Simulation summary

YLuAl2O6 (yttrium lutetium aluminum oxide) (space group I-42m, no. 121) by AM05 => hole effective mass (harmonic mean over directions) 1.006 m_0
LiMnO2 (space group P2/c), at 6 GPa by DFT-PBE => hole effective mass (harmonic mean over directions) 0.798 m_0, largest local spin magnetic moment μ_spin 3.403 μB [experimental value: LiMnO2 (Pmmn) at ambient pressure: ordered moment = 3.69 μB (for Mn, 11 K, neutron powder diffraction)]
CaAl2HfO6 (calcium aluminum hafnium oxide) (space group R32, no. 155) by DFT-PBEsol => hole effective mass (harmonic mean over directions) 0.904 m_0
PbGe3S4 (space group Pm) by r²SCAN+rVV10 => hole effective mass (harmonic mean over directions) 1.212 m_0
Ga3ScO6 (gallium scandium oxide) (space group Cm, no. 8) by DFT-PBE (remark: doubtful) => hole effective mass (harmonic mean over directions) 1.067 m_0
CdZnGeO4 (space group Imma), on the lattice of CdZnSnO4 by DFT-PBE => hole effective mass (harmonic mean over directions) 1.206 m_0
Hf3SiO8 (space group Immm) by DFT (r2SCAN) => hole effective mass (harmonic mean over directions) 1.713 m_0
CdPtH6 (cadmium platinum hydride) (space group R-3, no. 148) by DFT-PBE (remark: doubtful) => hole effective mass (harmonic mean over directions) 0.435 m_0
HfZrSi2N4O2 (space group P1, no. 1) by LDA+U => hole effective mass (harmonic mean over directions) 1.353 m_0
Na2SiO3 (space group Cmc21), +2.4% biaxial strain in the (010) plane by PBEsol+D3 (remark: doubtful) => hole effective mass (harmonic mean over directions) 3.211 m_0
SnZnO2 (space group P4mm) by vdW-DF => hole effective mass (harmonic mean over directions) 1.602 m_0
AlIn2Ga3N6 (aluminum indium gallium nitride) (space group Cm, no. 8), uniaxial strain ∥ [100]: +1.5%, transverse dimensions constant by DFT (LDA) => hole effective mass (harmonic mean over directions) 0.369 m_0, strain-induced change in total energy 2.537 meV/atom, uniaxial stress σ (positive in tension) 4.366 GPa
PbFCl-type SrFCl, +1.5% uniaxial strain parallel to [100] by DFT-PBEsol => hole effective mass (harmonic mean over directions) 1.489 m_0, strain-induced change in total energy 0.808 meV/atom, uniaxial stress σ (positive in tension) 1.014 GPa
TiO2 (titania) (space group P6222, no. 180) by DFT-PBE (remark: doubtful) => hole effective mass (harmonic mean over directions) 1.740 m_0 [experimental value: TiO2 (anatase, I41/amd): hole mass = 0.8 m_e]
Ga2Al2SbAs3 (space group P-4m2) by rev-vdW-DF2 => hole effective mass (harmonic mean over directions) 0.100 m_0
Lu2O2S (lutetium oxysulphide) (space group P-3m1, no. 164) by DFT-PBE (remark: doubtful) => hole effective mass (harmonic mean over directions) 0.930 m_0